{"compound": "CoPt4Zn5", "space_group": "P4/m, No. 83", "method": "r2SCAN", "remark": "the magnetic order is undecided", "largest atomic magnetic moment [μ_B]": 1.36, "saturation magnetization [T]": 0.00, "absolute spin polarisation at the Fermi level [%]": 0.00, "E(lowest non-FM order) − E(FM) [meV per magnetic atom]": -0.8}
{"compound": "F2Li4O", "space_group": "R-3m, No. 166", "method": "r2SCAN", "modulus of rigidity [GPa]": 44, "Young's modulus of elasticity [GPa]": 108}
{"compound": "BaGe2P2", "space_group": "P42mc, No. 105", "method": "HSE06", "calculated Eg^dir [eV]": 1.35, "calculated band gap with SOC [eV]": 1.25}
{"compound": "Ag2Zn", "space_group": "P-3m1, No. 164", "system": "spin-paired calculation", "method": "r2SCAN", "average volume per atom [Å³ per atom]": 16.3}
{"compound": "MgO4Ti3", "space_group": "C2/m, No. 12", "method": "r2SCAN+U", "formation enthalpy [eV atom⁻¹]": -2.68}
{"compound": "Ga2Ge3In", "space_group": "P6/mmm, No. 191", "method": "r2SCAN", "formation enthalpy [eV atom⁻¹]": 0.24}
{"compound": "BInSe5Sn", "space_group": "C2/m, No. 12", "method": "r2SCAN+rVV10", "theoretical density [g/cm³]": 5.30, "signed distance to the hull of all other phases (positive above) [meV atom⁻¹]": 70, "cohesive energy (E_coh) [eV atom⁻¹]": 3.61}
{"compound": "Fe3Co4Ge", "space_group": "P4/mmm", "method": "r2SCAN", "B0 [GPa]": 200}
{"compound": "Ni2InSb3", "space_group": "Pm", "method": "r2SCAN+rVV10", "magnetization M [μB per atom]": 0.00}
{"compound": "Ni2O8Sn3", "space_group": "R-3m, No. 166", "system": "start: r²SCAN", "method": "spin-polarised G₀W₀@r2SCAN", "energy separation from the CBM up to the lowest empty d state in one-shot GW on r2SCAN [eV]": 0.70}
{"compound": "ZrNb2MnFe4", "space_group": "R3m", "system": "(10-14) surface", "method": "r2SCAN", "surface formation energy [J m⁻²]": 2.44}
{"compound": "Fe4Mo3O15", "space_group": "R3, No. 146", "method": "r2SCAN+U", "calculated Eg^dir [eV]": 2.38}
{"compound": "AsBrTe", "space_group": "F-43m, No. 216", "method": "r2SCAN+rVV10", "average volume per atom [Å³ per atom]": 29.6}
{"compound": "AgCo2Zr", "space_group": "P3, No. 143", "method": "r2SCAN", "remark": "the magnetic order is undecided", "magnetization M [μB per atom]": 0.24}
{"compound": "Cu5Te2F", "space_group": "P1", "method": "r2SCAN+rVV10", "largest atomic magnetic moment [μ_B]": 0.68, "saturation magnetization [T]": 0.01, "absolute spin polarisation at the Fermi level [%]": 16, "E(lowest non-FM order) − E(FM) [meV per magnetic atom]": -38}
{"compound": "Bi2O6SiSr", "space_group": "Cmc21, No. 36", "method": "r2SCAN", "magnetization M [μB per atom]": 0.00}
{"compound": "Ga2H4K3MnO10", "space_group": "P1, No. 1", "method": "r2SCAN", "formation enthalpy [eV atom⁻¹]": -1.59}
{"compound": "Cu3ZnTe4", "space_group": "P3m1", "method": "r2SCAN+rVV10", "formation enthalpy [eV atom⁻¹]": -0.15}
{"compound": "Cr2Li2Se5Sr", "space_group": "P3m1, No. 156", "method": "r2SCAN", "average volume per atom [Å³ per atom]": 21.6}
{"compound": "As2Cd9Sb4", "space_group": "C2/m, No. 12", "method": "HSE06+D3", "formation enthalpy [eV atom⁻¹]": 0.03}
{"compound": "Ge2O5W", "space_group": "P1, No. 1", "method": "r2SCAN", "formation enthalpy [eV atom⁻¹]": -1.77}
{"compound": "ordered W0.5Mo0.5N2", "space_group": "P-6m2, No. 187", "method": "r2SCAN", "average volume per atom [Å³ per atom]": 9.5}
{"compound": "CoSnF4", "space_group": "C2/c", "method": "r2SCAN+U+rVV10", "average volume per atom [Å³ per atom]": 13.1}
{"compound": "silica (SiO2)", "space_group": "Pa-3, No. 205", "method": "r2SCAN0", "calculated Eg^dir [eV]": 8.68, "theoretical density [g/cm³]": 2.15, "measured": "SiO2 (P42/mnm): optical gap 8.75 eV (single crystal, 290 K, optical absorption threshold); SiO2 (phase not stated): density 2.65 g/cm³ (crystalline)"}
{"compound": "(101)-oriented NbSi surface", "space_group": "Cmcm, No. 63", "method": "r2SCAN", "surface formation energy [J m⁻²]": 1.44}
{"compound": "rhenium dinitride (ReN2)", "space_group": "P21/c, No. 14", "method": "HSE06", "calculated Eg^dir [eV]": 0.77}
{"compound": "CrHo3O6", "space_group": "R-3, No. 148", "method": "r2SCAN+U", "remark": "4f moments left out; the magnetic order is undecided", "largest atomic magnetic moment [μ_B]": 2.51, "saturation magnetization [T]": 0.26, "E(lowest non-FM order) − E(FM) [meV per magnetic atom]": 0.0}
{"compound": "BaLaO2", "space_group": "P2/m, No. 10", "method": "r2SCAN", "largest atomic magnetic moment [μ_B]": 0.15, "saturation magnetization [T]": 0.00, "absolute spin polarisation at the Fermi level [%]": 0.00}
{"compound": "Th2TaOs5B2O2", "space_group": "I4/mmm", "method": "r2SCAN", "theoretical density [g/cm³]": 15.07, "signed distance to the hull of all other phases (positive above) [meV atom⁻¹]": 103, "cohesive energy (E_coh) [eV atom⁻¹]": 7.80, "DOS(EF) [per eV per atom]": 0.78}
{"compound": "BeMgMoN4W", "space_group": "R3m, No. 160", "method": "r2SCAN", "theoretical density [g/cm³]": 8.23, "signed distance to the hull of all other phases (positive above) [meV atom⁻¹]": 51, "cohesive energy (E_coh) [eV atom⁻¹]": 5.73}
{"compound": "half-Heusler LiInSn", "space_group": "F-43m", "method": "r2SCAN+rVV10", "calculated band gap [eV]": 0.00}
{"compound": "Al5LiS8", "space_group": "F-43m, No. 216", "method": "r2SCAN", "theoretical density [g/cm³]": 2.64, "signed distance to the hull of all other phases (positive above) [meV atom⁻¹]": 5, "cohesive energy (E_coh) [eV atom⁻¹]": 4.39, "measured": "Li0.5Al2.5S4 (alloy, spinel, Fd-3m): density 2.65 g/cm³ (X-ray density)"}